Computed values

AgCuNiSn, film with its surfaces parallel to the (110) planes, about 9 Å thick | DFT (PBEsol) | density of states within about 0.2 eV of the Fermi level 0.462 states/eV per atom
MgCdSe₂ (P3m1), (112̄0)-oriented surface, 8.6 Å film | HSE06@PBE | ionization potential 6.66 eV
Mg₂ZnSTe₂ (P3m1), (112̄0)-oriented surface, 8.7 Å film | PBE+D3(BJ) | electron affinity 3.56 eV
Y₃LuNi₄Sb₄ (P4̄3m) | DFT (PBEsol) (remark: doubtful: the gap is so narrow that the bands may be inverted) | electron effective mass 0.74 m_e
Ge₂SSe, atomically thin sheet | DFT (r2SCAN) | ionization potential 4.45 eV
Ba₂NaAgCu₂O₄ (P1̄), neutral V_Cu center (8-fold site), 30-atom cell | DFT (PBE) | mean outward shift of the defect site's first shell of neighbours 0.227 Å | largest shift of a host atom 0.697 Å
Hg₂ZnTe₃ (Imm2), (010)-oriented surface, 13.8 Å film | DFT (PBE) | ionization potential 4.99 eV
IrPtGeSi (P2₁/m) | DFT (PBEsol) | density of states within about 0.2 eV of the Fermi level 0.152 states/eV per atom
W₃MoSe₈ (Pmm2), neutral V_Se center (site 4 of 4), 24-atom cell | HSE06@PBE | calculated widest gap near the Fermi level 0.975 eV | calculated gap between filled and empty levels 0.975 eV
HfZrN₂ (Pmmn) | PET-OMAD-S (machine-learned potential) | bulk modulus 236 GPa
WMoSe₄ (Cm), atomically thin sheet, 2 layers | PBE0@PBE | calculated band gap 2.35 eV [measured: Mo0.5W0.5Se2 (monolayer, P63/mmc): optical gap 1.63 eV (monolayer, 12 K, photoluminescence)]
AuPdSn2 (P-3m1), (11-20) surface, 8.5 Å film | DFT (PBE) | density of states within about 0.2 eV of the Fermi level 0.540 states/eV per atom
CuSnP₂ (I4̄2d) | PET-OMAD-S (machine-learned potential) | formation energy -0.01 eV/atom
In₃Sn (Cmmm) | DFT (r2SCAN) | density of states within about 0.4 eV of the Fermi level 0.432 states/eV per atom
rock salt strontium monotelluride (Fm3̄m), (110)-oriented surface, 11.7 Å film | DFT (PBEsol) | calculated band gap 1.35 eV [measured: bulk SrTe (Fm-3m): smallest direct gap 3.6 eV (optical spectroscopy)]
SnGe₄ (C2/m), (100)-oriented surface, 12.1 Å film, hydrogen-capped | DFT (PBE) | distance between the film's outermost nuclei other than H 11.08 Å | shortest distance between two atoms other than H 2.443 Å
InGaAl₂S₆ (Pm) | DFT (PBEsol) | density 3.135 g/cm³ | mean distance to the nearest neighbour 2.266 Å | lattice constant a 5.817 Å | lattice constant b 3.668 Å | lattice constant c 10.70 Å | β of the conventional cell 90.26 °
Co₂NiSi₆ (P3̄m1), neutral Co_Ni center, 36-atom cell, from the pure elements | PET-OMat-S (machine-learned potential) | formation energy -0.19 eV
CdPbO2 (P21/m), (010) surface, 8.0 Å film | DFT (PBEsol) | surface energy 0.45 J/m2
Cs₂Mg₂Br₂ClI₃ (Pm) | DFT (PBEsol) | electron effective mass 0.29 m_e
monoclinic HfO2 (P21/c), neutral Hf interstitial, 24-atom cell | HSE06@PBE | calculated widest gap near the Fermi level 3.361 eV | calculated gap between filled and empty levels 0.836 eV [measured: undoped HfO2 (monoclinic, P21/c): band gap 5.7 eV]
Ag (metallic silver) (R3̄m), (101̄1)-oriented surface, 12.3 Å film | DFT (PBEsol) | density of states within about 0.2 eV of the Fermi level 0.283 states/eV per atom
WMoS₄ (P6̄m2), neutral V_S center (next to 3 W), 24-atom cell | HSE06@PBE | calculated widest gap near the Fermi level 0.978 eV | calculated gap between filled and empty levels 0.978 eV [measured: undoped WMoS4 (alloy, P63/mmc): band gap 1.4 eV (photoluminescence at ambient conditions)]
LuScGaAlO₆ (R3) | DFT (r2SCAN) | volume 10.5 Å³/atom